Computed values

Compound, Space group, Functional, V/N [Å³/atom], lab value
Pd6InAs, P4/mmm, r2SCAN, 16, -
V3Al, Pm-3n, r2SCAN, 14, -
FeRuIr3, C2/m, r2SCAN, 14, -
Mn3GeCl8, R-3m, r²SCAN+U+rVV10, 24, -
C8H10Cl2N6Zn, C2/c, r²SCAN+rVV10, 11, -
VMn4Ru, C2, r2SCAN, 14, -
NbRu2Pd, P4/mmm, r2SCAN, 15, -
Sc3SiSe2, Immm, r2SCAN, 20, -
WSe2, P-6m2, r²SCAN+rVV10, 23, WSe2 (P63/mmc): volume 20.15 Å³/atom (diffraction)
Cs3Pr2SmSe6, C2/m, r²SCAN+rVV10, 34, -
BiCu6O8Br, Fm-3m, r²SCAN+U, 12, -
Tm6Ni2Ga, Immm, r2SCAN, 23, -
LaPd2Al, P6_3/mmc, r2SCAN, 21, -
K2NaAsO4, P2_1/m, r2SCAN, 16, -
Cs8PaO6, R-3, r²SCAN+rVV10, 35, -
RbB3O5, P2_12_12_1, r2SCAN, 12, volume 12.75 Å³/atom (diffraction)
Sr2Pt2Ge, Fdd2, r2SCAN, 24, -
C14H9MnO7, P-1, r²SCAN+rVV10, 11, -
YHfNi, P4/nmm, r2SCAN, 21, -
CrPd4Ag, Pmmm, r2SCAN, 15, -
C13H10CuN2O4, P2_1, r²SCAN+rVV10, 10, -
HfTi3Sn2C2, P3m1, r2SCAN, 16, -
TlRh(CO3)2, R-3, r2SCAN, 13, -
NbMoGaC, P-3m1, r2SCAN, 14, -